How well do first-principles methods describe Ba2LaAg5S6 (C2/m)?

Volume. Calculations give 22.87 Å³/atom with PBEsol, 23.49 Å³/atom with r2SCAN+rVV10, 24.57 Å³/atom with MACE-MPA-0 (machine-learned potential), 23.99 Å³/atom with r2SCAN, 24.61 Å³/atom with CHGNet 0.3.0 (machine-learned potential) and 24.29 Å³/atom with PBE. Measurements give 23.47 Å³/atom (diffraction).